DFT results

At the r2SCAN level, trigonal Sn4Si3C (P3m1, no. 156) (+1.5% biaxial strain in the (0001) plane) shows an a of 4.139 Å, a c lattice constant of 13.47 Å, a density ρ of 4.744 g cm⁻³, an avg. NN distance r_NN of 2.411 Å, a smallest first-neighbour distance of carbon of 2.219 Å and a largest C–ligand distance in the first coordination shell of 2.463 Å. According to r2SCAN, tetragonal LiClF4 (I-4, no. 82) has an a of 6.088 Å, a c lattice constant of 4.665 Å, a density ρ of 2.274 g cm⁻³, an avg. NN distance r_NN of 1.825 Å and an average distance from Cl to its 4 nearest neighbors of 1.814 Å. At the r2SCAN level, monoclinic silver(I) carbonate (at 2.5 GPa) shows an a of 3.090 Å, a unit-cell edge length b of 9.574 Å, a c lattice constant of 4.847 Å, a density ρ of 6.389 g cm⁻³, an avg. NN distance r_NN of 1.598 Å and a smallest first-neighbour distance of carbon of 1.280 Å. Experiment gives Ag2CO3 (P21/m) a = 4.852, b = 9.549, c = 3.254 Å (295 K, synchrotron X-ray powder diffraction, on the paper's own axes). Experiment gives Ag2CO3 (monoclinic, P21/m) at ambient pressure a density of 6.077 g/cm³ (293 K). At the r2SCAN level, rhombohedral In4NAs3 (R3m, no. 160) (-0.8% biaxial strain in the (0001) plane) shows an a of 4.095 Å, a c lattice constant of 40.95 Å, a density ρ of 5.847 g cm⁻³, an avg. NN distance r_NN of 2.455 Å, a smallest first-neighbour distance of arsenic of 2.573 Å and a largest As–ligand distance in the first coordination shell of 2.642 Å. According to r2SCAN, rhombohedral Cd2SeTe (R3m, no. 160) has an a of 4.490 Å, a c lattice constant of 22.00 Å, a density ρ of 5.596 g cm⁻³, an avg. NN distance r_NN of 2.704 Å, a smallest first-neighbour distance of selenium of 2.655 Å and a largest Se–ligand distance in the first coordination shell of 2.709 Å. At the r2SCAN level, tetragonal Al2ZnW (I-4m2, no. 119) (+2% biaxial strain in the (001) plane) shows an a of 3.777 Å, a c lattice constant of 8.375 Å, a density ρ of 8.428 g cm⁻³, an avg. NN distance r_NN of 2.671 Å, a smallest first-neighbour distance of tungsten of 2.671 Å and a largest W–ligand distance in the first coordination shell of 2.820 Å. According to r2SCAN, tetragonal NbCo (P4/mmm, no. 123) has an a of 2.770 Å, a c lattice constant of 3.606 Å, a density ρ of 9.109 g cm⁻³, an avg. NN distance r_NN of 2.663 Å and an average distance from Nb to its 12 nearest neighbors of 2.698 Å. At the r2SCAN level, Hf5CN4 (I4/m) (at 6 GPa) shows an a of 7.150 Å, a c lattice constant of 4.509 Å, a density ρ of 13.84 g cm⁻³, an avg. NN distance r_NN of 2.243 Å and an average distance from the C site to its 6 nearest neighbors of 2.242 Å.